With MACE-MPA-0 (machine-learned potential), we obtain for SnGe2N4 in Cc a bulk elastic modulus of 160 GPa.
Calculations on GaInSeTe in R3m, rhombohedral with PBE+D3(BJ) yield a bulk elastic modulus of 27 GPa.
With PET-MAD-S 1.6 (machine-learned potential), we obtain for Ta2W2C3N in Fmm2 a bulk elastic modulus of 281 GPa.
With PBEsol, we obtain for Ga3Ta2 in P4/m, tetragonal a bulk elastic modulus of 160 GPa.
Calculations on Pd3Pt5 in I4/mmm with EAM (force field) yield a bulk elastic modulus of 278 GPa.
Calculations on HgCd2SeTe2 in P3m1, trigonal with PET-OMat-S+D3(BJ) (machine-learned potential) yield a bulk elastic modulus of 41 GPa.
With PET-OMAD-S (machine-learned potential), we obtain for In7N2P5 in Cm, monoclinic a bulk elastic modulus of 77 GPa.
With PET-MAD-S 1.6 (machine-learned potential), we obtain for Zn6Se2STe3 in P31m a bulk elastic modulus of 55 GPa.
With PET-MAD-S 1.6 (machine-learned potential), we obtain for Au3AsS3 in R3c, rhombohedral a bulk elastic modulus of 29 GPa.
Calculations on ordered Ba0.25Sr0.75F2 in Pm-3m, cubic with PET-MAD-S 1.6+D3(BJ) (machine-learned potential) yield a bulk elastic modulus of 71 GPa.
With MACE-MPA-0+D3(BJ) (machine-learned potential), we obtain for HfZrGeTiO8 in I-4 a bulk elastic modulus of 225 GPa.
Calculations on B6N3AsP2 in P31m with MACE-MPA-0 (machine-learned potential) yield a bulk elastic modulus of 200 GPa.
Calculations on Ga3AlIn4S4Se4 in Pm, monoclinic with MACE-MPA-0+D3(BJ) (machine-learned potential) yield a bulk elastic modulus of 28 GPa.
Calculations on Al2CoRh in P4/mmm, tetragonal with PBE yield a bulk elastic modulus of 186 GPa.
Calculations on Zn5HgCd2S8 in Pm, monoclinic with Stillinger-Weber (force field) yield a bulk elastic modulus of 83 GPa.
With PBE, we obtain for BiRuO3 in R3c a bulk elastic modulus of 145 GPa.
Calculations on ordered Na0.5Li0.5Cl in P4/mmm, tetragonal with PBEsol yield a bulk elastic modulus of 31 GPa.
Calculations on Al3Ni2Ru in Cmmm, orthorhombic with PBEsol yield a bulk elastic modulus of 188 GPa.
Calculations on Al3P2As in C222, orthorhombic with GFN1-xTB (tight binding) yield a bulk elastic modulus of 69 GPa.
Calculations on Mo3TiC2N2 in P3m1, trigonal with MACE-MPA-0 (machine-learned potential) yield a bulk elastic modulus of 337 GPa.
In the lab, HgTe (F-43m) shows a bulk modulus of 42.3 GPa. With PBEsol, we obtain for zinc blende mercury(II) telluride a bulk elastic modulus of 42 GPa.
With PET-OMat-S (machine-learned potential), we obtain for ordered In0.5Ga0.5N in C2/m, monoclinic a bulk elastic modulus of 173 GPa.
With PET-MAD-S 1.6 (machine-learned potential), we obtain for Ta4CN3 in Fmm2, orthorhombic a bulk elastic modulus of 263 GPa.
With Stillinger-Weber (force field), we obtain for Zn3HgTe4 in P-43m a bulk elastic modulus of 53 GPa.